First-principles data

According to r2SCAN meta-GGA, NaLa(CO3)2 [Pmc21] has a theoretical non-polar reference's band gap of 4.63 eV. According to PBEsol + SOC, Pt$_2$CuAl [P4/mmm] has a highest phonon energy of 43 meV. At the r2SCAN+U level, Ti$_3$NbO$_8$ [C2/m] shows an energy above hull of 6 meV/atom and a density of 4.63 g/cm³. According to r2SCAN meta-GGA, Ag$_2$HgSiSe$_2$S$_2$ [C2] has a refractive indices for light polarised (at θ = 67° from z and φ = 0° from x) of 2.690, a refractive indices for light polarised (along b) of 2.803 and a refractive indices for light polarised (at θ = 23° from z and φ = 180° from x) of 2.810. According to r2SCAN meta-GGA, Li$_3$BO$_3$ (lithium orthoborate) [P2$_1$/c] (at 300 K) has a median free path (heat carriers) of 31 nm, a median speed (heat carriers) of 4.1 km/s and a median lifetime (heat carriers) of 6.5 ps. At the r2SCAN+U level, Li$_2$NiW$_2$O$_8$ [P-1] (at 300 K) shows a median free path (heat carriers) of 30 nm, a median speed (heat carriers) of 2.8 km/s and a median lifetime (heat carriers) of 9.7 ps. According to HSE06 + SOC, electrons in Ba3SrTa2O9 [P63/m] has a Seebeck coefficient at 300 K (doping 1e+18 per cm³) of -520 μV/K, a Seebeck coefficient at 300 K (doping 1e+19 per cm³) of -324 μV/K, a Seebeck coefficient at 300 K (doping 1e+20 per cm³) of -147 μV/K and a Seebeck coefficient at 300 K (doping 1e+21 per cm³) of -89 μV/K. According to r2SCAN and r2SCAN+rVV10, antifluorite potassium hexachloroplatinate (remark: has imaginary modes) has an electronic permittivity of 3.32, an ionic permittivity of 3.29, a refractive index of 1.82, a birefringence of 0.000, a reflectance below the gap of 0.085 and an electronic polarisability of 23.5 Å³ per formula unit. Experiment gives it a refractive index of 1.823 (powder, at 589 nm, grain immersion in white light). At the HSE06 + SOC level, electrons in NbSe2Br2 [C2/m] shows a Seebeck coefficient at 300 K (doping 1e+18 per cm³) of -683 μV/K, a Seebeck coefficient at 300 K (doping 1e+19 per cm³) of -484 μV/K, a Seebeck coefficient at 300 K (doping 1e+20 per cm³) of -287 μV/K and a Seebeck coefficient at 300 K (doping 1e+21 per cm³) of -95 μV/K. At the r2SCAN meta-GGA level, Sr$_6$YAl(BO$_3$)$_6$ [R-3] (at 600 K) shows a lattice thermal conductivity (a) of 1.4 W/(m K), a lattice thermal conductivity (b) of 1.4 W/(m K) and a lattice thermal conductivity (c) of 1.6 W/(m K). At the r2SCAN + SOC level, electron transport in LaF$_3$ (lanthanum fluoride) [P6$_3$/mmc] (remark: The electrons are so heavy that they may hop rather than move in bands, which the calculation assumes) shows a highest power factor over relaxation time (300 K) of 3.1 ×10¹⁰ W/(m K² s), a highest power factor over relaxation time (600 K) of 1.9 ×10¹⁰ W/(m K² s) and a highest power factor over relaxation time (900 K) of 1.4 ×10¹⁰ W/(m K² s). According to r2SCAN meta-GGA, SrCu(TeO$_3$)$_2$ [C2/c] (at 300 K) has a frequency below which heat is carried in 100 nm grains (50%) of 53 cm-1 and a frequency below which heat is carried in 100 nm grains (90%) of 215 cm-1. According to r2SCAN meta-GGA, K$_2$AlF$_5$ (potassium pentafluoroaluminate) [P4/mmm] has a rms displacement along one axis at 298 K (K) of 0.149 Å, a rms displacement along one axis at 298 K (Al) of 0.097 Å and a rms displacement along one axis at 298 K (F) of 0.138 Å. According to r2SCAN meta-GGA, Y$_2$O$_2$Se (yttrium oxyselenide) [P-3m1] has a formation energy of -3.42 eV/atom. According to r2SCAN+U, Mn$_3$V$_2$O$_8$ (manganese orthovanadate) [Cmce] (at 300 K) has a cubic forces at classical thermal displacements percent of harmonic of 16, a four phonon percent of heat carrying phonons scattering of 5 and a tunnelling percent of conductivity of 12. At the r2SCAN meta-GGA level, Ag3PO4 [R3c] shows a largest longitudinal e of 0.48 C/m², a largest longitudinal d of 23.4 pC/N, a size of hydrostatic d of 5.1 pC/N, a largest longitudinal g of 165 mV m/N, a largest thickness coupling k2 of 1.8 % and a largest shear thickness coupling k2 of 10.7 %. According to r2SCAN+rVV10, BiSiSe$_3$ [R-3] (at 600 K) has a median free path (heat carriers) of 27 nm, a median speed (heat carriers) of 1.8 km/s and a median lifetime (heat carriers) of 15 ps. According to r2SCAN meta-GGA, MgZn$_3$O$_4$ [Cm] (at 300 K) has a lattice thermal conductivity within one 100 nm grain (a) of 12 W/(m K), a lattice thermal conductivity within one 100 nm grain (b) of 17 W/(m K) and a lattice thermal conductivity within one 100 nm grain (c) of 12 W/(m K). According to r2SCAN meta-GGA, GeSe [R3m] has an elastic constant (C11) of 96.1 GPa, an elastic constant (C12) of 28.0 GPa, an elastic constant (C13) of 23.0 GPa, an elastic constant (C33) of 23.4 GPa, an elastic constant (C44) of 28.1 GPa and an elastic constant (C14) of -18.5 GPa. According to r2SCAN + SOC, Zr$_3$Pd$_4$As$_4$ [Pm] (remark: The undoped crystal's own electrons and holes change the coefficient by 10 μV/K or more up to 10²⁰ per cm³ at 300 K, up to 10²¹ at 600 K and up to 10²¹ at 900 K, and the second set's often at heavier doping and lower temperature too. Those values, of which some even have their sign reversed, hang on the overlap, and on giving electrons and holes the same relaxation time. r2SCAN can close a real gap. HSE06 gives these bands no gap) has a undoped Seebeck coefficient (third, 300 K) of -7 μV/K, a undoped Seebeck coefficient (third, 600 K) of -7 μV/K and a undoped Seebeck coefficient (third, 900 K) of -14 μV/K. At the r2SCAN+U level, MgFeIrO6 [P-31c] shows a magnetic moment of 0.34 μB/atom. According to HSE06 + SOC, electron transport in Dion–Jacobson CsBa$_2$Nb$_3$O$_{10}$ has a Seebeck coefficient at 600 K (doping 1e+18 per cm³) of -489 μV/K, a Seebeck coefficient at 600 K (doping 1e+19 per cm³) of -291 μV/K and a Seebeck coefficient at 600 K (doping 1e+20 per cm³) of -100 μV/K. According to HSE06 + SOC, holes in Mg2InSbO6 [R3] has a Seebeck coefficient at 600 K (doping 1e+18 per cm³) of 850 μV/K, a Seebeck coefficient at 600 K (doping 1e+19 per cm³) of 652 μV/K, a Seebeck coefficient at 600 K (doping 1e+20 per cm³) of 453 μV/K and a Seebeck coefficient at 600 K (doping 1e+21 per cm³) of 254 μV/K. According to r2SCAN+rVV10, Sr$_5$As$_2$OSe [Cmc2$_1$] (at 300 K) has a lattice thermal conductivity within one 100 nm grain (a) of 1.7 W/(m K), a lattice thermal conductivity within one 100 nm grain (b) of 0.75 W/(m K) and a lattice thermal conductivity within one 100 nm grain (c) of 0.78 W/(m K). At the r2SCAN meta-GGA level, Ba5Au2O8 [I4/mmm] (at 600 K) shows a lattice thermal conductivity within one 100 nm grain (a) of 1.2 W/(m K), a lattice thermal conductivity within one 100 nm grain (b) of 1.2 W/(m K) and a lattice thermal conductivity within one 100 nm grain (c) of 1.3 W/(m K). According to HSE06 + SOC, p-type conduction in BiSb$_3$Te$_6$ [Cm] has a Seebeck coefficient at 600 K (doping 1e+18 per cm³) of 59 μV/K, a Seebeck coefficient at 600 K (doping 1e+19 per cm³) of 194 μV/K, a Seebeck coefficient at 600 K (doping 1e+20 per cm³) of 173 μV/K and a Seebeck coefficient at 600 K (doping 1e+21 per cm³) of 39 μV/K. According to r2SCAN+rVV10, SbNS [P2$_1$/c] (remark: has imaginary modes; without LO-TO splitting) has a highest zone-center phonon of 2396 cm-1. At the r2SCAN meta-GGA level, hexagonal perovskite RbMgH3 [P63/mmc] (at 300 K) shows a lattice thermal conductivity (a) of 6.6 W/(m K), a lattice thermal conductivity (b) of 6.6 W/(m K) and a lattice thermal conductivity (c) of 6.8 W/(m K). According to r2SCAN+U, Cr$_2$VO$_5$ [I4$_1$/amd] (at 600 K) has a lattice thermal conductivity (a) of 9.1 W/(m K), a lattice thermal conductivity (b) of 9.1 W/(m K) and a lattice thermal conductivity (c) of 3.4 W/(m K). At the r2SCAN + SOC level, electron transport in Ge$_2$SiS$_4$ [P2$_1$/c] shows a Seebeck coefficient at 300 K (doping 1e+18 per cm³) of -625 μV/K, a Seebeck coefficient at 300 K (doping 1e+19 per cm³) of -428 μV/K, a Seebeck coefficient at 300 K (doping 1e+20 per cm³) of -236 μV/K and a Seebeck coefficient at 300 K (doping 1e+21 per cm³) of -77 μV/K. According to r2SCAN + SOC, SmBi$_2$O$_4$Cl [P4/mmm] has a undoped Seebeck coefficient with scattering by density of states (900 K) of -900 μV/K. According to r2SCAN + SOC, electron transport in RbVO$_3$ (rubidium metavanadate) [Pbcm] (remark: The electrons are so heavy that they may hop rather than move in bands, which the calculation assumes) has a Seebeck coefficient at 900 K (doping 1e+18 per cm³) of -840 μV/K, a Seebeck coefficient at 900 K (doping 1e+19 per cm³) of -641 μV/K, a Seebeck coefficient at 900 K (doping 1e+20 per cm³) of -442 μV/K and a Seebeck coefficient at 900 K (doping 1e+21 per cm³) of -242 μV/K.